Calculated properties

compound	symmetry	case	method	remark	result	experiment
orthorhombic C₂H₁₀N₂O₅	P2₁2₁2, #18	-	rVV10	-	lowest optical phonon frequency at Γ (imaginary shown as negative) 70.89 1/cm	-
hexagonal V₃N	P-6m2, #187	in the Mn₃N lattice	PBEsol+DMFT	-	maximum PM-phase persistent d-shell moment 0.297 Bohr magnetons; largest instantaneous d-shell magnetic moment 1.877 Bohr magnetons; quasiparticle mass renormalisation 1.302	-
hexagonal VLuN₂	P6₃/mmc, #194	-	r²SCAN	-	V/N 11 Å^3/atom	-
tetragonal TaHfBa₂O₆	P4/mmm, #123	-	BEEF-vdW	-	calculated VBM–CBM gap 0.0 eV	-
orthorhombic PbSrGeSe₄	Ama2, #40	[100]–[010] shear strain: +3.6%	r2SCAN+rVV10	-	strong optical absorption onset E_onset at 10 μm⁻¹ 2.384 eV; reflectance (589 nm) 30.97 %; optical constant n at 589 nm 3.503; extinction coefficient at 589 nm 0.145; optical constant n at 193 nm 1.799; extinction coefficient at 193 nm 2.009	-
tetragonal Al₂Rh₅U	I4/mmm, #139	-	GGA-PBEsol	without LO-TO splitting	highest-frequency Γ mode without LO–TO splitting 359 1/cm	-
tetragonal Cu₄U₂Sb₅	I4/mmm, #139	-	PBEsol+D3(BJ)	-	calculated VBM–CBM gap 0.0 eV	-
orthorhombic Ti₂PbBaO₆	Amm2, #38	-	SevenNet-l3i5 (machine-learned potential)	doubtful: it relaxed to a cell whose proportions differ from the given one's by over 8%	ΔH_f -2.7 eV atom⁻¹	-
tetragonal BiCaSe₂F	P4/nmm, #129	-	SCAN+rVV10	-	optical transition energy (median) 1.735 eV	-
tetragonal Au₂Pt₉Mn	P4/mmm, #123	-	DFT-LDA	-	net magnetization 0.4 μ_B/atom	-
monoclinic SnSe₂	C2/c, #15	-	r²SCAN	-	V/N 33 Å^3/atom	SnSe2 (P-3m1): volume 25.74 Å³/atom (diffraction)
tetragonal ordered ScCo₂Sn₀.₅Ge₀.₅	P4/nmm, #129	-	r²SCAN	-	calculated VBM–CBM gap 0.0 eV	-
hexagonal Cu₅Hg	P-62m, #189	-	GGA-PBEsol	-	lowest optical phonon frequency at Γ (imaginary shown as negative) 97.67 1/cm	-
Y2FePt3Si4	P-4m2	-	HSE	-	B_0 169 GPa	-
tetragonal Cu₈W	I4/mmm, #139	-	vdW-DF3-opt1	-	density of states within about 0.2 eV of the Fermi energy 0.468 states/eV per atom	-
cubic ordered SrZr₀.₅Hf₀.₅O₃	Fm-3m, #225	-	r²SCAN	-	V/N 14 Å^3/atom	-